Crystal  Symmetry  Method  Bulk modulus [GPa]  measured
thortveitite-type Cd2O7V2  -  DFT-r2SCAN  95  -
GaO3Si  #1  r2SCAN+rVV10  31  -
CaLi2O4Sn  #121  DFT-r2SCAN  79  -
Hf3InN2  #194  r2SCAN+rVV10  188  -
LiGaO2  Pna21  r2SCAN+rVV10  98  -
AsSc2Se  #194  DFT-r2SCAN  89  -
Al5Co2Ta  #139  DFT-r2SCAN  162  -
Li2Mg3Si2  R-3m  r2SCAN+rVV10  52  -
B2HgO6Ti  #148  DFT-r2SCAN  147  -
NbO12Ti5  #12  DFT-r2SCAN  226  -
BeSe3Zn2  #119  r2SCAN+rVV10  72  -
GaRbSe2  #15  r2SCAN+rVV10  18  -
Ag2BInS4  #82  r2SCAN+rVV10  76  -
Sr6Ga7O16  I-43d  DFT-r2SCAN  90  -
Al2O4Zn spinel  -  r2SCAN+rVV10  216  bulk modulus = 201.7 GPa
Nb3Se4  #176  r2SCAN+rVV10  82  -
NiSc3  #62  DFT-r2SCAN  69  -
Ga2Hf  #141  DFT-r2SCAN  115  -
Ba3(BO3)As  P63/mmc  DFT-r2SCAN  49  -
GaMnSi  #139  DFT-r2SCAN  153  -
Ca7Ir16NbO48  C2/m  DFT-r2SCAN  123  -
Mg2TeSe  I-42d  r2SCAN+rVV10  44  -
MnP-type NiSi  -  DFT (LDA)  195  bulk modulus = 165 GPa (powder, 300 K, synchrotron X-ray diffraction in a diamond anvil cell)
Cl16HgK8Pb3  #12  r2SCAN+rVV10  22  -